We ran HSE06 hybrid DFT on K6Li5TlBa5Zn6GeF36 (Cm) and found that its calculated band-gap energy is 5.17 eV.

We ran r2SCAN meta-GGA on Co2Fe2NO3 (Cmm2) and found that its net magnetic moment μ is 0.00 μB/atom.

When Bi3Ga5O12 (Ia-3d) is calculated with r2SCAN+rVV10, for its lowest face, the surface energy is 1.24 J/m^2.

When Ba7Nb6O21 (R-3m) is calculated with r2SCAN meta-GGA, the shear modulus is 71 GPa and the Young's modulus (Y) is 182 GPa.

When a (110)-oriented surface of L12 InPt3 is calculated with r2SCAN meta-GGA, the electron work function is 4.71 eV.

When AsBMo7O48Si15 (P1) is calculated with r2SCAN+U (remark: the magnetic order is undecided), the energy gain of the FM state over the most stable alternative spin configuration is -2 meV per magnetic atom.

We ran r2SCAN meta-GGA on a (001)-oriented surface of NiPtSi2 (Pmn21) (NSP calculation) and found that its surface energy σ is 1.57 J/m^2.

Experiment gives CoFe2Ge (F-43m) a saturation moment per atom of 1.25 μB (polycrystal, 5 K, SQUID magnetometry at 5 T). When inverse Heusler CoFe2Ge is calculated with r2SCAN meta-GGA, the net magnetic moment μ is 1.47 μB/atom.